Ti2VSi in Fm-3m / PBE / calculated bandgap: 0.00 eV
Lu3O4Cl in #63 / HSE06 / calculated bandgap: 5.63 eV
LiBO2 in #166 / r2SCANh / calculated bandgap: 5.93 eV; vs experiment: LiBO2 (P21/c): optical gap = 7.56 eV (vacuum-UV transmission cutoff)
Ag3Ti2F14 in #12 / r2SCAN+U / calculated bandgap: 0.34 eV
SrOs2O6 in #12 / r²SCAN / calculated bandgap: 0.63 eV
Tl3TaS4 in #217 / HSE06 with spin-orbit coupling / calculated bandgap: 2.74 eV; vs experiment: optical gap = 2.6 eV (optical transmittance edge)
HfCo3 in Fm-3m / r²SCAN / calculated bandgap: 0.00 eV
Ca2PdAu in #225 / r²SCAN / calculated bandgap: 0.00 eV